At the DFT-HSE06 level, tetragonal BiOPPb4 in I4mm, #107 shows a calculated bandgap of 0.00 eV.

At the HISS level, rhombohedral sulphur (at 2 GPa) shows a calculated bandgap of 3.57 eV. Experimentally, S (Fddd) at ambient pressure has a band gap of 2.65 eV (298 K).

According to BEEF-vdW, trigonal C3HfMo2 in P-3m1, #164 has a calculated bandgap of 0.00 eV.

According to r²SCAN+SOC, tetragonal P2ScTi in P4/mmm, #123 has a calculated bandgap of 0.00 eV.

At the DFT-HSE06 level, rhombohedral Br6CaSn2 in R-3m, #166 shows a calculated bandgap of 2.82 eV.

According to DFT-HSE06, monoclinic Lu2Te3 (lutetium(III) telluride) in P2_1/m, #11 has a calculated bandgap of 1.47 eV.

At the evGW0@r²SCAN level, rhombohedral AlInP2 in R3m, #160 (+1% biaxial strain in the (11-20) plane) shows a calculated bandgap of 1.98 eV. Measurements on Al0.5In0.5P (alloy, F-43m) find a smallest direct gap of 2.61 eV (film, 6e+17 carriers per cm³, p-type cladding layer in laser structure, photoreflectance).

At the DFT-PBEsol level, tetragonal NiRu2 in I4/mmm, #139 shows a calculated bandgap of 0.00 eV.

According to rev-vdW-DF2, BeTe in R-3m has a calculated bandgap of 1.97 eV. In the lab, BeTe (F-43m) shows a band gap of 2.8 eV.

According to r²SCAN50, trigonal Cd4SeTe5Zn2 in P3m1, #156 (-3% biaxial strain in the (0001) plane) has a calculated bandgap of 3.61 eV.

At the evGW0@r²SCAN level, monoclinic CdInKMgS2Se2 in C2, #5 shows a calculated bandgap of 3.03 eV.

According to HSE06+D3(BJ), InGa7Se6S2 in P3m1 (+2% uniaxial strain along [11-20], other dimensions held) has a calculated bandgap of 1.55 eV.

At the DFT-HSE06 level, Ba2MgBi2 in Cmc21 shows a calculated bandgap of 0.91 eV.

At the HISS level, HfSc2Ru3 in P4/mmm shows a calculated bandgap of 0.00 eV.

At the r²SCAN+D4 level, orthorhombic As4Ga3In in Pmm2, #25 shows a calculated bandgap of 0.65 eV. In the lab, In0.25Ga0.75As (alloy, F-43m) shows a band gap of 1.18 eV (film, strained on GaAs, optical measurement).

According to DFT (LDA), tetragonal C2Ge7Sn in I-4m2, #119 (+2% biaxial strain in the (100) plane, other dimensions held) has a calculated bandgap of 0.00 eV.

At the WC level, triclinic CaCl4 in P-1, #2 shows a calculated bandgap of 2.50 eV.

At the r²SCAN50 level, monoclinic Ge2O7SrZr in C2, #5 shows a calculated bandgap of 9.25 eV.

According to DD-r²SCANH, LiNbO3-type magnesium metatitanate in R3c, #161 (+1% biaxial strain in the (10-10) plane) has a calculated bandgap of 5.83 eV. Measurements on unstrained MgTiO3 (R-3) find a band gap of 3.7 eV (298 K).

At the TASK level, orthorhombic Cd2STe in Pmn2_1, #31 shows a calculated bandgap of 1.71 eV.

According to DFT-HSE06, trigonal Ag2P4Sn2Sr3 in P-3m1, #164 has a calculated bandgap of 0.00 eV.

According to DFT-HSE06, tetragonal SnV2 in I4/mmm, #139 (+2% biaxial strain in the (100) plane, other dimensions held) has a calculated bandgap of 0.00 eV.

According to DFT-HSE06, orthorhombic Na2Pd3 in Immm, #71 has a calculated bandgap of 0.00 eV.

At the DFT-r2SCAN level, monoclinic AsIn4N2P in Pm, #6 shows a calculated bandgap of 0.00 eV.

According to r²SCAN50, rhombohedral CsErS2 in R-3m, #166 has a calculated bandgap of 5.40 eV.

At the WC level, hexagonal Cr3N in P6_322, #182 (-4.5% biaxial strain in the (0001) plane) shows a calculated bandgap of 0.00 eV.

At the DFT-HSE06 level, FeNi2Se4 in C2/m (remark: doubtful) shows a calculated bandgap of 0.00 eV. In experiments on FeNi2Se4 (C2/m), the band gap is 0 eV (metallic, no gap).

According to DFT-HSE06, rhombohedral AlAs4Ga4N in R3m, #160 has a calculated bandgap of 0.00 eV.

At the DFT-HSE06 level, GeB in Iba2 (on the lattice of GeC) shows a calculated bandgap of 0.00 eV.

According to DD-RSH-CAM, trigonal BaO8PdV2 in P-3, #147 (-2% biaxial strain in the (11-20) plane) has a calculated bandgap of 4.38 eV.

At the DFT-HSE06 level, HfZrAuAg in P4mm shows a calculated bandgap of 0.00 eV.

At the evGW@r²SCAN level, SrCaNCl in R-3m shows a calculated bandgap of 3.94 eV.